DFT results

Formula  Space group  Case  Method  Atomic volume [Å³ per atom]  experimental value
Ba2HfZrF12  C222, No. 21  (100) in-plane biaxial strain of +1%  HSE06  15.2  -
1T-WS2  -  -  GFN1-xTB (tight binding)  16.2  WS2 (R3m): volume = 17.74 Å³/atom (diffraction)